Formula, Symmetry, Case, Functional, V/N [A^3/atom], experiment
triclinic AgO48Si23, "P1, no. 1", -, r²SCAN, 12.8, -
ZrNb3N4, P-6m2, -, r²SCAN, 11.2, -
HfZr2N4, Cmcm, -, r2SCAN+rVV10, 12.1, -
Ni3Bi2Se2, C2/m, -, r2SCAN+rVV10, 19.1, volume = 19.37 Å³/atom (diffraction)
triclinic CdHg2O6S, "P-1, no. 2", -, r2SCAN+rVV10, 14.4, volume = 14.59 Å³/atom (diffraction)
trigonal Ba3O15Ra2Ta4, "P-3m1, no. 164", -, r²SCAN, 14.7, -
Co4Au5, I4/mmm, -, r²SCAN, 15.0, -
tetragonal BiGa3Se2, "I4/mmm, no. 139", -, r2SCAN+rVV10, 22.4, -
trigonal HfMn2S6, "P-3m1, no. 164", -, r2SCAN+rVV10, 19.6, -
monoclinic Pd2Si4Th3, "C2/m, no. 12", -, r²SCAN, 21.1, -
hexagonal NaS2Sc, "P6_3/mmc, no. 194", treated as non-magnetic, r²SCAN, 20.3, -
La3SbSe2, Immm, -, r2SCAN+rVV10, 30.4, -
Sc2Se2S, C2/m, -, r2SCAN+rVV10, 22.8, -
orthorhombic As4S3, "Pnma, no. 62", -, HSE06+D3, 24.0, volume = 26.28 Å³/atom (diffraction)
orthorhombic BaCaO6Ti2, "Amm2, no. 38", -, r2SCAN+rVV10, 12.1, -
monoclinic CLaZn, "C2/m, no. 12", -, r²SCAN, 20.4, -
cubic Se7TeZn8, "F-43m, no. 216", -, r2SCAN+rVV10, 23.1, -
Ba3PdCd3, C2/m, -, r²SCAN, 34.6, -
monoclinic Nb2PtSe7, "C2/m, no. 12", -, r2SCAN+D4, 22.5, -
orthorhombic AuLaPt, "Pmma, no. 51", -, r2SCAN+rVV10, 22.4, -
monoclinic RuSc2Si2, "C2/m, no. 12", -, r²SCAN, 17.1, -
orthorhombic VWZr, "Imma, no. 74", -, r2SCAN+rVV10, 17.3, -
triclinic Al13Mn2, "P-1, no. 2", -, r²SCAN, 15.5, -
orthorhombic La3PtSi3, "Imm2, no. 44", -, r2SCAN+rVV10, 24.2, -
cubic La3OPb, "Pm-3m, no. 221", -, r2SCAN+rVV10, 25.8, -
orthorhombic NiO5Ti2, "Cmcm, no. 63", -, r²SCAN, 11.2, -
Magnéli phase O7V4, -, -, r2SCANh, 10.0, volume = 9.82 Å³/atom (diffraction)
trigonal As2Cu2EuLi, "P-3m1, no. 164", -, r²SCAN, 17.2, -
Cu2HfGa, P63/mmc, -, r²SCAN, 14.8, -
monoclinic CoTaTe3, "P2_1/m, no. 11", -, r²SCAN, 27.4, -
chalcopyrite CuS2Tl, -, -, r2SCANh, 22.1, volume = 21.87 Å³/atom (diffraction)
cubic GaY3, "Pm-3m, no. 221", -, r²SCAN, 26.8, -